Calculated properties

We ran r2SCAN+SOC on a neutral Hf vacancy (V(Hf)) in tetragonal Hf2 Pt9 Ta1 (P4/mmm) (24-atom cell, from the pure elements) (remark: doubtful: it includes the strain energy of another functional's geometry) and found that its formation energy is 3.2 eV.

When TaTi2SiC4 (P3m1) is calculated with MGGAC, the density of states within about 0.2 eV of the Fermi level is 0.264 states/eV per atom.

We ran PBEsol on the (110) surface of Mn5Fe2Ni3 (P4/mmm) (8.0 Å film) (remark: doubtful) and found that its density of states within about 0.2 eV of the Fermi level is 0.879 states/eV per atom, its spin polarisation near the Fermi level is 9.80 % and its largest spin moment on one atom is 3.692 μB.

When the (10-10) surface of Cu2Al (P-3m1) (7.1 Å film) is calculated with HSE06 (remark: doubtful: the cells may differ in a second way, such as a distortion that only some of them made, so their differences needn't come from the stated change), the density of states within about 0.2 eV of the Fermi level is 0.239 states/eV per atom.

When NpAl3 (Pm-3m) is calculated with rev-vdW-DF2+SOC, the largest spin moment on one atom is 3.353 μB and the largest orbital moment on one atom, in size is 2.438 μB. As measured, NpAl3 (Pm-3m) has an ordered moment of 1.3 μB (polycrystal, for Np, neutron diffraction and 237Np Mössbauer spectroscopy).

We ran BEEF-vdW on Bi substituting for P in Ag3PS4 (Pmn21) (1 in 4) and found that its calculated widest gap near the Fermi level is 1.088 eV and its calculated gap between filled and empty levels is 0.248 eV. As measured, undoped Ag3PS4 (Pmn21) has a band gap of 2.43 eV (powder, diffuse reflectance).

We ran HSE06 on a Ge dopant on a Bi site (Ge(Bi)) (site 2 of 2) in triclinic Bi1 O7 Y3 (P-1) (1 in 4) and found that its calculated widest gap near the Fermi level is 2.355 eV, its calculated gap between filled and empty levels is 0.547 eV, its net spin moment of the cell is 1 μB and its largest spin moment on one atom is 0.281 μB.

We ran r2SCAN+D4 on a (010)-oriented surface of monoclinic Al1 In1 Te3 (P21/c) (12.2 Å film) and found that its ionization energy is 5.7 eV.